First-principles data

HfZrSiGe (Pm) by TPSS -> mean atomic volume 17.7 A^3/atom
Cu2WS2Se2 (Fmm2) by PBE+D3(BJ) -> mean atomic volume 21.6 A^3/atom
AlB7P8 (Pmm2) by r²SCAN+D3(BJ) -> mean atomic volume 17.1 A^3/atom
WMoAl10 (P312) by DFT (r2SCAN) -> mean atomic volume 15.1 A^3/atom
Ca2SrTi3O9 (Amm2), under uniaxial strain of -3% in the [100] direction by rigid-ion Morse (force field) (remark: doubtful) -> mean atomic volume 11.5 A^3/atom
Pd3Sn (P-6m2), +2.4% isotropic strain within the (0001) plane by DFT (PBE) -> mean atomic volume 18.3 A^3/atom [experimental value: unstrained Pd3Sn (Pm-3m): volume 15.71 Å³/atom (diffraction)]
ordered Sc0.625Al0.375N (R-3m), 8 GPa by PET-MAD-S 1.6 (machine-learned potential) -> mean atomic volume 9.8 A^3/atom
B2 TiZn (Pm-3m) by DFT (PBE) -> mean atomic volume 15.5 A^3/atom